First-principles data

Within MACE-MPA-0 (a learned potential that was trained on PBE), at its own relaxed structure and not DFT's, C16 Zr2Ni in I4/mcm, #140 is found to have a cell volume per atom of 18.7 Å^3/atom. As measured, it has a volume of 18.32 Å³/atom (diffraction).

Within r²SCAN+D4, Heusler Ru2MnSi in Fm-3m (remark: in its own antiferromagnetic order) is found to have a net magnetic moment μ of 0.00 μB/atom.

Within B3LYP, vanadyl molybdate in P4/n, #85 is found to have a calculated band gap of 3.50 eV. Experiment gives VMoO5 (P4/n) a band gap of 1.6 eV (photoacoustic spectroscopy).

Within SCAN, K2PdSe10 in Pbam, #55 is found to have a cell volume per atom of 29.9 Å^3/atom.

foordite tin niobate (geometry optimized with r2SCAN) was studied in TASK, where its calculated minimum direct band gap equals 2.44 eV.

K2Mn(SO4)2·2H2O in P-1, #2 was studied in r²SCAN+U, where its formation energy from the elements equals -1.73 eV/atom. As measured, K2Mn(SO4)2(H2O)2 (phase not stated) has a formation enthalpy of -743.7 kcal/mol (298 K).

Ba3Tb2P4S16 in Pbcn was studied in LDA, where its cell volume per atom equals 23.2 Å^3/atom. In experiments on it, the volume is 24.74 Å³/atom (293 K, diffraction).

cubic thallium manganese chloride was studied in revTPSS, where its a equals 4.990 Å. As measured, it has a = 5.02 Å (G0, cubic perovskite, 330 K).

Cs4Ge(P2Se6)2 in Pca21 was studied in r²SCAN0, where its formation energy from the elements equals -0.73 eV/atom.

Within rVV10, barium manganite in P6_3mc, #186 is found to have a formation energy from the elements of -2.53 eV/atom.

lithium yttrium fluoride in I4_1/a, #88 was studied in B3LYP (remark: the highest polar mode's), where its TO phonon wavenumber at the Brillouin zone centre equals 419 cm-1.

monoclinic bismuth manganite in C2/c, #15 was studied in LAK, where its calculated band gap equals 0.25 eV. When BiMnO3 (C2/c) is measured, the band gap is 0.9 eV (monoclinic distorted perovskite, powder, soft X-ray emission and absorption).

marcasite-type FeSe2 in Pnnm was studied in optB86b-vdW, where its calculated minimum direct band gap equals 0.86 eV.

Within PBE0, NaSi3BO8 in P-1 is found to have a calculated minimum direct band gap of 7.95 eV.

NaCl-type gadolinium arsenide was studied in vdW-DF3-opt2, where its spin moment of gadolinium equals 6.93 μB.

Within rVV10, Cd4P2I3 in Pbca, #61 is found to have a calculated minimum direct band gap of 1.26 eV.